Computed values

[HSE06 hybrid DFT] MoTi (C2/m): near-Fermi-level density of states (DOS, window half-width ≈ 0.2 eV) = 0.924 states/eV per atom
[r2SCAN meta-GGA] ZnPbSe2 (P4/mmm), fixed PbCdSe2 cell: near-Fermi-level density of states (DOS, window half-width ≈ 0.2 eV) = 0.203 states/eV per atom, ⟨v_F⟩ = 6.516 10⁵ m/s
[rev-vdW-DF2] HfSn2SSe5 (P3m1): calculated smallest direct gap = 0.781 eV
[DFT (PBEsol)] Mg4SrBa3 (P4/mmm): near-Fermi-level density of states (DOS, window half-width ≈ 0.2 eV) = 0.841 states/eV per atom
[MACE-MPA-0 (machine-learned potential)] SmKS2 (R-3m): elastic stiffness constant C44 = 22.16 GPa, ν_VRH = 0.232, v_L (polycrystal) = 4.278 km/s, v_t (polycrystal) = 2.529 km/s, Debye characteristic temperature from elastic data = 276.3 K
[DFT (PBEsol)] NbLi3O4 (I-42m) (remark: without LO-TO splitting): maximum zone-center phonon frequency (no LO-TO splitting) = 805 cm⁻¹
[DFT (PBEsol)] Ca4FeNi2C5 (C2/m) (remark: not the ground state): near-Fermi-level density of states (DOS, window half-width ≈ 0.4 eV) = 0.451 states/eV per atom, spin polarization near the Fermi level = -48.28 %, maximum site-projected spin moment = 1.526 Bohr magnetons
[DFT (PBEsol)] Nb3Bi4LiO14 (C2/c), strained +4.5% in shear between [001] and [010]: harmonic mean of the directional hole effective masses = 1.216 m0, E_strained − E_unstrained = 4.782 meV atom⁻¹, tangential stress = 2.527 GPa
[r2SCAN meta-GGA] Ni4PtPd2Fe (Pmmm), fixed FeCo2PtNi4 cell: near-Fermi-level density of states (DOS, window half-width ≈ 0.2 eV) = 0.876 states/eV per atom, spin polarization near the Fermi level = -63.52 %, VRH shear modulus G = 114.8 GPa, E_VRH = 307.4 GPa, maximum site-projected spin moment = 3.185 Bohr magnetons, ν_VRH = 0.338
[HSE06 hybrid DFT] HfZnO3 (Amm2): calculated band gap = 4.07 eV
[HSE06 hybrid DFT] Bi2La (Cmmm): calculated band gap = 0.00 eV
[HSE03] vacancy-ordered double perovskite SnRb2Cl6: calculated smallest direct gap = 3.611 eV [lab value: optical gap 4.42 eV (powder, diffuse reflectance)]
[MACE-MPA-0 (machine-learned potential)] CrBaF6 (Fm-3m): softest optical mode frequency at q = 0 (negative if unstable) = 67.43 cm⁻¹
[PET-OMat-S (machine-learned potential)] Ni3PtCo2Fe4 (Amm2): enthalpy of formation = -0.06 eV atom⁻¹
[DFT (PBEsol)] UKCsBr6 (F-43m): maximum site-projected spin moment = 2.083 Bohr magnetons
[DFT (PBEsol)] CrAg2S2F (P-3m1), up-up-down-down antiferromagnetic order: nearest-neighbor distance averaged over all atoms = 2.439 angstrom
[r2SCAN meta-GGA] Al5Ni3RhRu (P4mm): enthalpy of formation = -0.80 eV atom⁻¹
[HSE06+D3] C6Cl2N4S2 (P21/c) (remark: doubtful): harmonic mean of the directional hole effective masses = 3.723 m0
[HISS] Ti4CoSe8 (C2/m): calculated band gap = 0.00 eV
[r2SCAN meta-GGA] Cd2PbS3 (P-3m1): electron band mass = 0.24 m0
[SevenNet-l3i5 (machine-learned potential)] Ta4Li3NaO12 (Im-3): enthalpy of formation = -2.68 eV atom⁻¹
[SevenNet-l3i5 (machine-learned potential)] FePtPdCo (I-4m2) (remark: without LO-TO splitting): maximum zone-center phonon frequency (no LO-TO splitting) = 224 cm⁻¹
[DFT (PBEsol)] Y5CoAg4 (P4/mmm): total magnetic moment per atom = 0.06 μB/atom
[DFT (PBEsol)] Al2Sc (P6/mmm): enthalpy of formation = -0.47 eV atom⁻¹ [lab value: Al2Sc (Fd-3m): formation enthalpy -141.6 kJ/mol (reaction calorimetry)]
[GW (G0W0 from PBE)] AlGaInAs3 (P3m1): calculated band gap = 0.83 eV
[r2SCAN meta-GGA] UNaO4 (R-3m), under biaxial strain of +3.6% in the (0001) plane (remark: doubtful: two programs disagree under PBEsol): E_strained − E_unstrained = 28.02 meV atom⁻¹
[PBEsol+U] Ag2SrBaO8 (P1): calculated smallest direct gap = 0.980 eV
[DFT (PBEsol)] Al6Ag2CoRu (P3m1): enthalpy of formation = -0.32 eV atom⁻¹
[HSE06 hybrid DFT] SnCo2Mg2 (P4/mbm) (remark: doubtful: it relaxed to a cell whose proportions differ from the given one's by over 8%): calculated band gap = 0.00 eV
[rSCAN] AgPt (R-3m), under biaxial strain of +1% in the (0001) plane: calculated band gap = 0.00 eV
[PET-OMat-S (machine-learned potential)] AgGa5SeS7 (R3m): enthalpy of formation = -0.49 eV atom⁻¹
[r2SCAN+D3(BJ)] Nb5Te2 (I4/mmm), +1% biaxial strain in the (001) plane: lattice parameter along the a axis = 3.474 angstrom, lattice constant c = 24.44 angstrom, theoretical density = 8.102 g/cm^3, nearest-neighbor distance averaged over all atoms = 2.879 angstrom, smallest first-neighbour distance of tellurium = 2.862 angstrom, distance from tellurium to the furthest atom in its first coordination sphere = 3.474 angstrom